DFT results

Formula; Symmetry; Case; measured; Theory; Remark; Result
rhombohedral ZnCrF6; R-3, No. 148; -; -; DFT (PBEsol); -; total magnetic moment per atom 0.25 μ_B/atom
trigonal ZnSiN2; P3m1, No. 156; +1.6% [1-100] uniaxial strain; -; DFT (PBEsol); without LO-TO splitting; ω_max(Γ) 993 1/cm
cubic Li; Im-3m, No. 229; -; shear modulus = 4.22 GPa, Young's modulus = 11.7 GPa (bcc), C11 = 13.4 GPa (single crystal, 298 K), C12 = 11.4 GPa (single crystal, 298 K, adiabatic); r2SCAN meta-GGA; -; "density of electronic states g(E) within roughly 0.2 eV on either side of the Fermi level 0.437 states/eV per atom; avg. Fermi velocity v_F 9.319 10⁵ m/s; Hill shear modulus 4.26 GPa; modulus of elasticity (Hill average) 11.55 GPa; second-order elastic constant C11 14.25 GPa; second-order elastic constant C12 12.65 GPa"
trigonal Ga4TeSe2S; P3m1, No. 156; -; -; PBE+D3(BJ); -; heat of formation -0.50 eV per atom
Zn4GeSiO8; P3m1; -; -; DFT (PBEsol); -; Debye temperature from elastic constants 358.6 K
monoclinic Ga6N5P; Cm, No. 8; -; -; MACE-MPA-0 (machine-learned potential); -; heat of formation -0.35 eV per atom
tetragonal CuGa5Se8; P-42m, No. 111; -; -; DFT (PBEsol); -; "a-axis length 5.445 Å; c 11.06 Å; D_calc 5.285 g/cm^3; average nearest-neighbor distance ⟨d_NN⟩ 2.415 Å; distance from selenium to the closest atom in its first coordination shell 2.395 Å; maximum distance from Se to its first-shell neighbors 2.486 Å"
beta-Si3N4; -; starting from the P63 structure; static permittivity = 7.9 (β, ceramic, 298 K); DFT (PBE); -; static k value 8.2
wurtzite AlAs; P63mc; -; AlAs (zinc blende, F-43m): highest zone-centre phonon = 363 cm⁻¹ (Raman); DFT (PBEsol); without LO-TO splitting; ω_max(Γ) 357 1/cm
hexagonal TiIn; P-6m2, No. 187; -; -; DFT (PBEsol); doubtful: it includes the strain energy of another functional's geometry; E − E(CuPt-type) -15.27 meV atom⁻¹
hexagonal AgAl; P-6m2, No. 187; under biaxial strain of +0.8% in the (0001) plane; unstrained AgAl (R-3m): volume = 17.18 Å³/atom (diffraction); PET-OMat-S (machine-learned potential); -; average volume per atom 17.0 A^3/atom
trigonal VSnS3Se; P3m1, No. 156; -; -; DFT (PBE); -; "density of electronic states g(E) within roughly 0.2 eV on either side of the Fermi level 0.460 states/eV per atom; spin polarisation of the electronic states near the Fermi level 71.75 %; maximum site-projected spin moment 1.512 Bohr magnetons"
orthorhombic Ta2NbSi6; C222, No. 21; under biaxial strain of +1% in the (001) plane; -; SevenNet-l3i5 (machine-learned potential); -; average volume per atom 14.9 A^3/atom
hexagonal NiPd; P-6m2, No. 187; -; -; DFT (PBEsol); -; average volume per atom 12.8 A^3/atom
trigonal Pb5C4Ge; P3m1, No. 156; 1 GPa; -; DFT (PBEsol); -; density of electronic states g(E) within roughly 0.2 eV on either side of the Fermi level 0.229 states/eV per atom
rhombohedral Ti4AlCN4; R3m, No. 160; -; -; PET-OMat-S (machine-learned potential); -; "second-order elastic constant C44 132.5 GPa; Hill-averaged Poisson ratio 0.261; polycrystalline longitudinal sound velocity 9.524 km/s; isotropic aggregate V_S 5.419 km/s; Debye temperature from elastic constants 843.9 K"